Crystal, Symmetry, Case, experiment, Functional, Remark, Result
VAs3O9, "Cc, monoclinic", -, -, PBE+U, -, atomic volume 17 Å^3/atom
CuAlW2O8, "C2/c, monoclinic", -, -, r2SCAN meta-GGA, -, hole conductivity effective mass (directional harmonic mean) 2.701 m₀
Zn2TiSiO6, "R3, rhombohedral", -, -, GGA-PBEsol, -, hole conductivity effective mass (directional harmonic mean) 2.236 m₀
Ge (germanium), "Ia-3, cubic", under biaxial strain of +3% in the (110) plane, unstrained Ge (Fd-3m): volume = 22.63 Å³/atom (diffraction), r2SCAN meta-GGA, -, atomic volume 22 Å^3/atom
MgCdZn2O4, "P3m1, trigonal", +1% [11-20] uniaxial strain, -, PET-OMAD-S (machine-learned potential), -, E_strain 0.361 meV per atom; uniaxial normal stress (compression negative) 0.891 GPa
27R-SiC, R3m, +1% biaxial strain in the (0001) plane, -, r2SCAN meta-GGA, -, strain along the (0001) plane normal -0.168 %
ordered Hf0.75Zr0.25S2, "C2/m, monoclinic", +3% [001] uniaxial strain, -, rev-vdW-DF2, -, atomic volume 22 Å^3/atom
LuFe2B2, "I4/mmm, tetragonal", -, -, r2SCAN+rVV10, -, density of states within about 0.2 eV of the Fermi energy 0.305 states/eV per atom; spin polarisation near the Fermi level 21.57 %; largest on-site spin moment 1.872 μ_B
TaV4WC6, "P-6, hexagonal", under biaxial strain of -0.8% in the (0001) plane, -, GGA-PBEsol, -, density of states within about 0.4 eV of the Fermi energy 0.829 states/eV per atom; E_strain 2.507 meV per atom; mean biaxial stress (tension positive) -4.924 GPa
HfSnS2Se2, P3m1, +3% biaxial strain in the (0001) plane, -, PBE+D3(BJ), without LO-TO splitting, highest Γ-point phonon frequency 308 1/cm
ScInO3, "R32, rhombohedral", -, -, MS2, -, effective mass of electrons 0.35 m₀
YTaReZn, F-43m, -, -, MACE-MPA-0 (machine-learned potential), -, G_VRH 41.95 GPa; E_Hill 114.8 GPa; elastic modulus C11 192.0 GPa; elastic modulus C12 122.7 GPa; elastic modulus C44 47.65 GPa; ν (Hill average) 0.369
MoReS2Se2, "P-6m2, hexagonal", -, -, PBE+D3(BJ), -, length of lattice vector a 3.153 Å; c-axis lattice parameter 12.55 Å; D_calc 7.752 g/cm3; mean nearest-neighbour distance 2.469 Å; distance from selenium to the closest atom in its first coordination shell 2.536 Å; largest Se–ligand distance in the first coordination shell 2.536 Å
RhCu2Al3, "Fmm2, orthorhombic", -, -, r2SCAN meta-GGA, -, D_calc 6.280 g/cm3; mean nearest-neighbour distance 2.421 Å; length of lattice vector a 4.662 Å; lattice parameter b 8.370 Å; c-axis lattice parameter 8.429 Å; average nearest-neighbor distance at the 13-coordinate Rh site 2.794 Å
HfTiZr2Se8, C222, -, -, MACE-MPA-0 (machine-learned potential), -, lowest q = 0 optical phonon frequency ν_opt (minus sign if imaginary) -90.14 1/cm
As4P3Br3, -, "2D sheet, uniaxial Δa/a0 = -1.2%, with a the shortest lattice vector", -, GGA-PBE, doubtful, electron affinity χ 4.4 eV
VNbCP, "P-6m2, hexagonal", under biaxial strain of -1.6% in the (10-10) plane, -, MS2, "doubtful: the k-mesh, or the interpolation on it, may be too coarse", density of states within about 0.2 eV of the Fermi energy 0.354 states/eV per atom
YSiGeTaO8, "I-4m2, tetragonal", -, -, DFT-LDA, -, hole conductivity effective mass (directional harmonic mean) 2.440 m₀
Fe, I4/mmm, -, Fe (Im-3m): volume = 11.73 Å³/atom (diffraction), GGA-PBE, -, atomic volume 11 Å^3/atom
Na3AuO2, "R-3c, rhombohedral", -, -, MACE-MPA-0+D3(BJ) (machine-learned potential), -, incompressibility 48 GPa
Mg6O5S, P2/m, -1.5% uniaxial strain along [010], -, GGA-PBEsol, doubtful, hole conductivity effective mass (directional harmonic mean) 0.525 m₀
Co, Im-3m, -, "Co (P63/mmc): band gap = 0 eV (a metal, no gap)", AM05, -, calculated energy band gap 0.0 eV
Sr2TiPbO6, "Amm2, orthorhombic", under 9 GPa pressure, -, HSEsol, -, calculated energy band gap 2.3 eV
Ba2Sr2Sn3Si5, "Cm, monoclinic", "-3% biaxial strain in (001), no Poisson relaxation", -, r2SCAN meta-GGA, doubtful, E_strain 23.05 meV per atom